At the DFT (r2SCAN) level, the (10-10) ordered Si0.5Ge0.5 surface (space group P6_3mc, No. 186) (10.2 Å film, hydrogen-capped) shows an ionization potential (IP) of 4.54 eV.
According to DFT (r2SCAN), substitutional Zn on the Al site (Zn_{Al}) in IrCuAl2 (space group P4/mmm, No. 123) (6.25% Zn) has a length of lattice vector a of 2.970 Å, a lattice constant c of 5.975 Å, an average distance from the impurity site to the 8 nearest atoms of 2.608 Å and a relative variation of the volume per atom of -0.002 %.
According to rVV10, the (001) CaC2 surface (space group I4/mmm, No. 139) (15.8 Å film) (remark: doubtful: it includes the strain energy of another functional's geometry) has a γ_surf of 0.84 J/m^2.
According to EAM (force field), the (100) NiAl5 surface (space group Cmmm, No. 65) (7.8 Å film) has a γ_surf of 1.12 J/m^2.
At the PBE+SOC level, substitutional Y on the Zr site (Y_{Zr}) in a sheet of ZrSeTe (14.3% Y) shows a near-Fermi-level density of states (DOS, window half-width ≈ 0.4 eV) of 0.204 states/eV per atom.
Measurements on TiO2 (rutile, P42/mnm) find a mean surface energy of 2.2 J/m² (calorimetry). According to LAK, the (001) bronze-phase TiO2 surface (12.5 Å film) (remark: doubtful: it includes the strain energy of another functional's geometry) has a γ_surf of 0.62 J/m^2.
Experiment gives AgCl (Fm-3m) an ionisation energy of 7.55 eV (UPS). At the DFT-LDA level, the (001) rocksalt AgCl surface (space group Fm-3m, No. 225) (5.5 Å film) shows an ionization potential (IP) of 6.06 eV.
According to EAM (force field), FePdNi2 (space group I4/mmm) has a C44 of 82.80 GPa, a Poisson's ratio (Voigt–Reuss–Hill average) of 0.352, a polycrystalline longitudinal sound velocity of 4.733 km s⁻¹, a shear sound speed (polycrystalline) of 2.264 km s⁻¹ and a Debye temperature (elastic) of 329.0 K.
According to WC, the (001) Ta2NbSi6 surface (space group C222, No. 21) (13.1 Å film) has a WF of 4.25 eV.
At the HSE06@PBE level, the (010) ordered Sn0.5Ge0.5O2 surface (space group Cmmm, No. 65) (13.1 Å film) shows a computed band-gap energy of 2.52 eV.
As measured, the (110) surface of ZnSe (F-43m) has an electron affinity of 4.12 eV ((110) face, photoemission ionisation energy minus band gap). At the HSE06@PBE level, the (110) ZnSe surface (4.0 Å film) shows an E_vac − E_CBM of 3.06 eV.
According to DFT-LDA, the (100) surface of Pt2GeSi (space group Pmma) (7.5 Å film) has a near-Fermi-level density of states (DOS, window half-width ≈ 0.2 eV) of 0.305 states/eV per atom.
According to DFT (PBEsol), MoWCr2Si8 (space group P-1, No. 2) has a near-Fermi-level density of states (DOS, window half-width ≈ 0.4 eV) of 0.168 states/eV per atom and a ΔH_mix relative to WCrSi4 (C2/m) and MoCrSi4 (C2/m) of -0.288 meV/atom.
According to DFT (PBEsol), the (11-20) Si3Ge2Sn surface (space group P3m1, No. 156) (6.0 Å film, hydrogen-capped) has a film thickness t between the outermost non-hydrogen atom centers of 4.262 Å and a shortest distance between non-H atoms of 2.346 Å.
According to PBE+D3(BJ), substitutional I on the Se site (I_{Se}) (site 3 of 4) in ordered Hf0.75Zr0.25Se2 (space group P-3m1, No. 164) (1 in 24) (remark: doubtful) has a net spin magnetization integrated over the cell of 0.354 Bohr magnetons and a largest on-site spin moment of 0.064 Bohr magnetons.
According to MACE-MPA-0 (machine-learned potential), ScAlInN3 (space group Cc, No. 9) has a formation energy per atom of -0.99 eV per atom.